## Li4HgBi3 in P4/mmm, (113) surface
r²SCAN+rVV10 results
work function φ: 3.80 eV

## Nb4ZnSi in P4/mcc, (100) surface
DFT (r2SCAN) results
work function φ: 4.05 eV

## Ca₂Na₅ in I4/mmm
DFT (r2SCAN) results
smallest principal value of the phonon-limited resistivity tensor at 300 K: 5.28 μΩ·cm

## AlMn₃Nb₂ in P6₃/mmc, wavelength: 633, thickness: 10
DFT (r2SCAN) results
b*: 2
C*_ab: 3
solar absorption efficiency of a flat surface: 40 %
T_vis (daylight, 10 nm thick film): 18 %

## MgNi4Pt in F-43m, (110) surface
DFT (r2SCAN) results
work function φ: 4.32 eV

## Sc5Ga2Sb in I4/mcm, (102) surface
r²SCAN+rVV10 results
surface energy σ: 1.37 J m⁻²

## Co₂Ge₂Ni (013) in Pmma
DFT (r2SCAN) results
surface energy σ: 1.65 J m⁻²

## As₂Cd (100) in I4₁22
r²SCAN+rVV10 results
surface energy σ: 0.69 J m⁻²

## O₆Sn₂Ti in P4₂/mnm
BSE on r²SCAN results
linear dichroism in O K-edge XAS: 1.32 Mb
Bethe-Salpeter exciton binding energy E_b of the first O 1s absorption peak: 0.8 eV

## Ca2Fe2N3 in C2/m
DFT (r2SCAN) results
volume per atom: 13.2 Å^3/atom

## Sb₂SnTe₄ in R3̄m, temperature: 300
Boltzmann equation in r²SCAN+rVV10 results
orientationally averaged κ_lat at 300 K from r2SCAN: 1.2 W/m·K
mean relative phonon linewidth at 300 K (BTE, r2SCAN): 3.85 %
coherence fraction κ_C/(κ_P + κ_C) at 300 K from r2SCAN BTE calculations: 19.85 %
lab value: thermal conductivity = 0.56 W/(m K) (320 K, less the electrons' part)

## AlAs₂Na₃ in Ibam
HSEsol results
net magnetic moment μ: 0.00 μB/atom

## Ba₂N₃U in Cmme
DFT (r2SCAN) results
mass per unit volume: 7.21 g/cm^3
decomposition energy ΔE_d (compound minus competing phases): 37 meV per atom
atomization energy per atom: 5.16 eV atom⁻¹

## Ca₃MnN₃ in Cmcm
DFT (r2SCAN) results
mass per unit volume: 3.39 g/cm^3
decomposition energy ΔE_d (compound minus competing phases): -48 meV per atom
atomization energy per atom: 4.45 eV atom⁻¹

## Mg₃O₆W in R3̄
the Bethe-Salpeter equation for an X-ray absorption spectrum (on r²SCAN's bands) results
remark: at one of O's 2 sites
Bethe–Salpeter O 1s photoabsorption cross section at the lowest-energy peak: 1.76 Mb

## O₆Si₂Zr in C2/c
PBE0 results
DFT-PBE0 energy gap E_g: 7.57 eV